DFT results

DFT (r2SCAN) gives Ge substituting for As in InAlAsSb (R3m) (1 in 7) a near-Fermi-level density of states (DOS, window half-width ≈ 0.4 eV) of 0.127 states/eV per atom.

MACE-MPA-0 (machine-learned potential) gives monoclinic In<sub>5</sub>GaSbPAs<sub>4</sub> (Pm, No. 6) a longitudinal wave speed c<sub>L</sub> in a polycrystal of 3.884 km/s, a transverse wave speed c<sub>T</sub> in a polycrystalline solid of 2.016 km/s and a θ<sub>D</sub> from the mean sound velocity of 218.1 K.

DFT-PBE gives a neutral carbon vacancy in trigonal ScInCS (P3m1, No. 156) (supercell size: 36 atoms) a net magnetic moment of the simulation cell (spin only) of 0.017 μB and a maximum spin magnetic moment on a single atom of 0.003 μB.

PBE+D4 gives a free-standing 2D crystal of monoclinic Bi<sub>3</sub>SbTe<sub>6</sub> (Cm, No. 8) (1-layer) a computed E<sub>gap</sub> of 0.92 eV.

optB88-vdW predicts that rock-salt tin antimonide has a near-Fermi-level density of states (DOS, window half-width ≈ 0.4 eV) of 0.479 states/eV per atom.

MACE-MPA-0 (machine-learned potential) predicts that Pd4Au3Ag2In3 (Imm2) has a modulus of rigidity (Hill average) of 29.37 GPa, an isotropic Young's modulus in the Voigt–Reuss–Hill (VRH) scheme of 80.85 GPa, a Hill-averaged Poisson ratio of 0.376, a longitudinal wave speed c<sub>L</sub> in a polycrystal of 3.466 km/s, a transverse wave speed c<sub>T</sub> in a polycrystalline solid of 1.544 km/s and a θ<sub>D</sub> from the mean sound velocity of 199.0 K.

DFT (r2SCAN) gives Zr2GeSiO8 (P2/m) a computed E<sub>gap</sub> of 1.99 eV.

MACE-MPA-0 (machine-learned potential) gives a phosphorus substitutional on carbon in Zr<sub>2</sub>AlC MAX phase (P6<sub>3</sub>/mmc, No. 194) (sublattice concentration 1/8) a substitution energy of 0.21 eV.

In experiments on PbI2 (R-3m), the volume is 41.84 Å³/atom (diffraction). rev-vdW-DF2 gives orthorhombic lead diiodide (PbI<sub>2</sub>) (Cmce, No. 64) a V/N of 43.3 A^3/atom.

Experiment gives Si3N4 (amorphous) an electron affinity of 2.1 eV. DFT-PBEsol predicts that the β-trisilicon tetranitride (0001) surface (slab thickness = 4.4 Å) has an EA of 4.63 eV.

DFT-PBEsol gives triclinic SnSi<sub>2</sub>S<sub>3</sub>O<sub>3</sub> (P1, No. 1) a V/N of 18.8 A^3/atom.

rev-vdW-DF2 gives a free-standing 2D crystal of beta-zirconium chloronitride (1-layer) a cleavage energy of 0.22 J/m^2.

RPBE gives neutral selenium on the arsenic site in a sheet of arsenic(III) selenide (As<sub>2</sub>Se<sub>3</sub>) (supercell size: 30 atoms) a net magnetic moment of the simulation cell (spin only) of 1 μB and a maximum spin magnetic moment on a single atom of 0.217 μB.

rev-vdW-DF2 predicts that neutral germanium on the antimony site (next to 3 Sb and 3 Te) in rhombohedral GeSb<sub>2</sub>Se<sub>2</sub>Te<sub>2</sub> (R3m, No. 160) (supercell size: 28 atoms) has a mean outward relaxation of the nearest neighbours around the defect of -0.105 angstrom and a maximum atomic displacement in the host lattice of 0.276 angstrom.

DFT (LDA) gives the monoclinic Bi<sub>3</sub>SbSeTe<sub>5</sub> (010) surface (Cm, No. 8) (slab thickness = 4.3 Å) a mean nearest-neighbour (NN) spacing of 2.756 angstrom, a z<sub>max</sub> − z<sub>min</sub> of the slab's atomic positions of 4.150 angstrom and a separation of the closest pair of atoms of 2.642 angstrom.

PBE+D3(BJ) gives Ruddlesden-Popper barium orthoplumbate (I4/mmm, No. 139) (remark: doubtful: it includes the strain energy of another functional's geometry) an E<sub>f</sub> of -2.07 eV atom⁻¹.

DFT-PBEsol predicts that a neutral Mo-on-Zr antisite in ZrMoN2 (P-6m2) (36-atom cell) has a near-Fermi-level density of states (DOS, window half-width ≈ 0.4 eV) of 0.344 states/eV per atom.

WC predicts that the zinc-blende aluminium nitride (110) surface (slab thickness = 4.6 Å) (remark: doubtful: it includes the strain energy of another functional's geometry) has a specific surface energy of 2.56 J/m^2.

HSE06@PBE predicts that a free-standing 2D crystal of PbPTe<sub>3</sub> has an ionisation energy of 5.46 eV.

HSE06@PBE gives a neutral Sn interstitial in Sn2Si3GeN8 (Pm) (28-atom cell) a computed largest energy gap near the Fermi level of 1.774 eV and a computed energy gap between occupied and unoccupied states of 1.774 eV.

DFT (r2SCAN) gives a neutral nitrogen vacancy (site 4 of 4) in monoclinic HfZr<sub>5</sub>N<sub>6</sub> (P2/m, No. 10) (24-atom cell, μ<sub>i</sub> = μ<sub>i</sub>(pure element)) a formation energy of 3.47 eV.

DFT-PBEsol gives ZrGa2-type TiAl<sub>2</sub> a near-Fermi-level density of states (DOS, window half-width ≈ 0.4 eV) of 0.487 states/eV per atom.

DFT-PBE predicts that monoclinic TaNb<sub>3</sub>As<sub>2</sub>P<sub>2</sub> (Cm, No. 8) (remark: doubtful: it includes the strain energy of another functional's geometry) has an E<sub>f</sub> of -0.81 eV atom⁻¹.

DFT-PBE predicts that a neutral O interstitial in rock-salt SnSe (Fm-3m) (32-atom cell, Sn-rich) (remark: doubtful) has a formation energy of -0.62 eV.